Computed values

According to DFT-r2SCAN, Ta2WCu (P4/mmm) has a volume of 15.9 Å³/atom. According to DFT-PBE, B1 CaS (+0.75% biaxial strain in the (001) plane) has a volume of 23.7 Å³/atom. Experimentally, unstrained CaS (Fm-3m) has a volume of 23.03 Å³/atom (diffraction).